DFT results

crystal; symmetry; case; theory; remark; net magnetization [μB/atom]; measured
Sr2UCu2S5; C2/m, monoclinic; under +4.5% shear between [001] and [010]; HSE; -; 0.20; -
ZnFe2Se4; C2/m, monoclinic; -; GGA-PBEsol; -; 0.28; -
V4Pd4AgAu3; C2, monoclinic; -; r²SCAN; -; 0.44; -
Co2Al3; I4/mmm, tetragonal; -; WC; -; 0.19; -
CrTiF5; Immm, orthorhombic; -; GGA-PBEsol; -; 0.71; CrTiF5 (C2/c): saturation moment per atom = 0.254 μB (spontaneous, extrapolated to 0 K)
TiCu2Al; Pm-3m; -; BEEF-vdW; -; 0.18; -
Pt6Ni5Si; Cmmm, orthorhombic; -; EV93; -; 0.39; -
Fe2CoPtNi2; P4mm, tetragonal; -; r²SCAN; -; 1.60; -
TiNb2Mn3; P4/mmm; -; DFT-LDA; -; 0.00; -
CoPd2; Immm, orthorhombic; -; PBEsol+SOC; -; 0.88; -
La3TiAl2O9; P-3m1; -3% biaxial strain in the (11-20) plane; r²SCAN; -; 0.06; -
CuV3O8; C2/m; -1% biaxial strain in the (010) plane; r2SCAN+D3(BJ); doubtful: the result may have an error that comes from the set-up or the analysis; 0.17; -
MnCo2Pt5; Cmmm, orthorhombic; -; r²SCAN; -; 1.10; -
Ga4Fe4N; I4/mmm, tetragonal; -; HSE; doubtful; 0.17; -
CrAs2Se6; R3, rhombohedral; biaxially strained by +2.4% in the (0001) plane; HSE; -; 0.22; -
HfTaMo2O8; C2/m, monoclinic; -; r²SCAN; -; 0.42; -
face-centered cubic Ni; -; -; DFT-LDA; -; 0.56; saturation moment per atom = 0.616 μB
Co2Ni3; I4/mmm, tetragonal; -; vdW-DF-cx; -; 1.02; -
MoWIr2Co4; Amm2, orthorhombic; -; mBEEF; -; 0.44; -
CsScMnCl6; P312; -; MS1; -; 0.56; -
Mn2Mo3Pt2Ni3; P4/mmm, tetragonal; at the lattice parameters of Mn2Fe3Pt2Ni3; GGA-PBEsol; -; 0.66; -
CeCoSb2; P4/nmm; spins parallel; DFT-LDA; -; 0.21; -
Fe4ZnGa3; R-3m, rhombohedral; -; r²SCAN; -; 1.25; -
CsOsF6; R-3m; +0.5% uniaxial strain along [1-100]; DD-RSH-CAM; -; 0.38; -
Re3Se2Te4; P-6m2, hexagonal; -; DFT-LDA; -; 0.00; -
Heusler Co2MnGa; Fm-3m; -1.6% uniaxial strain along [110]; GGA-PBEsol; -; 1.02; unstrained Co2MnGa (cubic Heusler, Fm-3m): saturation moment per atom = 1.01 μB
Ti3Co5; Cmmm, orthorhombic; -; r²SCAN; -; 0.24; -
SmZn5; P6/mmm, hexagonal; -; GGA-PBEsol; -; 0.97; -
Ni3Fe; I4/mmm, tetragonal; at the lattice parameters of Ni3Al; r2SCAN+rVV10; -; 1.28; unstrained Ni3Fe (Pm-3m): saturation moment per atom = 1.183 μB (magnetic induction)
VZnGa; P6_3/mmc, hexagonal; -; DFT-LDA; -; 0.31; -
PtV2Ge4; R-3m, rhombohedral; -; GGA-PBEsol; doubtful: it relaxed to a cell whose proportions differ from the given one's by over 8%; 0.04; -
WMnAs; P4/nmm, tetragonal; -; revTPSS; not the ground state; 1.08; -